Calculated properties

At the TM level, a neutral Ag-on-Ni antisite defect (next to 6 Te) in Ni2AgTe3 [P-3m1] (36-atom cell, from the pure elements) (remark: doubtful: it includes the strain energy of another functional's geometry) shows a formation energy of 0.38 eV.
According to HSE06 hybrid DFT, Hf at the Y position in YZr11 [P6/mmm] (1 in 4) has an average DOS within approximately ±0.4 eV of the Fermi level of 0.878 states/eV per atom.
According to GAM, the (10-10) surface of LaNiIn [P-62m] (6.4 Å film) has a workfunction of 2.59 eV.
At the mBEEF level, ZrTiMoPd [F-43m] shows an average DOS within approximately ±0.2 eV of the Fermi level of 0.430 states/eV per atom and a Fermi-surface average of v_F of 3.701 10⁵ m/s.
According to HSE06 hybrid DFT, the (110) face of Ca3Mg2Al [P4/mmm] (10.8 Å film) has a workfunction of 3.12 eV.
At the r2SCAN meta-GGA level, a neutral Ge-on-Al antisite defect (next to 1 Al and 2 Ge) in Sr3Al2SnGe [Imm2] (35-atom cell) shows a mean radial displacement of the defect's first coordination shell (positive outward) of 0.032 angstrom and a displacement d_max of the most displaced host atom of 0.066 angstrom.
At the HSE06 hybrid DFT level, Te at the Po position in K3TaSe2Po2 [Fmm2] (1 in 8) shows an a-axis lattice constant of 11.22 angstrom, a unit-cell edge length b of 12.58 angstrom, a length of lattice vector c of 8.732 angstrom, an average distance from the dopant site to its nearest neighbor of 2.651 angstrom and a relative change in mean atomic volume of -0.258 %.
According to r2SCAN meta-GGA, L21 ZrCu2In has an a-axis lattice constant of 6.387 angstrom, a density of 8.494 g/cm³, a nearest-neighbor distance averaged over all atoms of 2.765 angstrom and a minimum interatomic distance of 2.765 angstrom. When it is measured, a = 6.338 Å.
At the SevenNet-0 (machine-learned potential) level, UMoN4 [P4/mmm] shows a Γ-point frequency of the computational cell's topmost phonon branch of 680.4 cm^-1.
At the HSE06 hybrid DFT level, Cu3Nb2O8 [P-1] (remark: not the ground state; doubtful) shows a calculated largest gap near E_F of 2.921 eV. When Cu3Nb2O8 (P-1) is measured, the band gap is 2.5 eV (film, 145 nm, 295 K, UV-vis absorption edge).
At the DFT-LDA level, a 2D sheet of W2MoS4Te2 [Cm] (2 layers) shows a directional harmonic mean hole mass ⟨1/m_h*⟩⁻¹ of 2.174 mₑ.
At the PET-MAD-S 1.6 (machine-learned potential) level, TiTa5 [P21/m] shows a formation enthalpy of 0.02 eV per atom.
According to DFT (PBEsol), AuCu2 [I4/mmm] has an average DOS within approximately ±0.4 eV of the Fermi level of 0.307 states/eV per atom.
At the TM level, the (311) face of face-centered cubic platinum (9.5 Å film) shows an E_surf of 2.47 J m⁻². As measured, Pt (Fm-3m) has a mean surface energy of 2.28 J/m² (at the melting point).
According to r2SCAN meta-GGA, the (110) face of V5Cr3 [P4/mmm] (6.1 Å film) has a workfunction of 4.86 eV.
According to MACE-MPA-0 (machine-learned potential), a neutral Pt vacancy (next to 6 Fe, 2 Ni and 4 Pt) in Fe2CoPt5Ni2 [P2/m] (40-atom cell, from the pure elements) has a formation energy of 1.90 eV.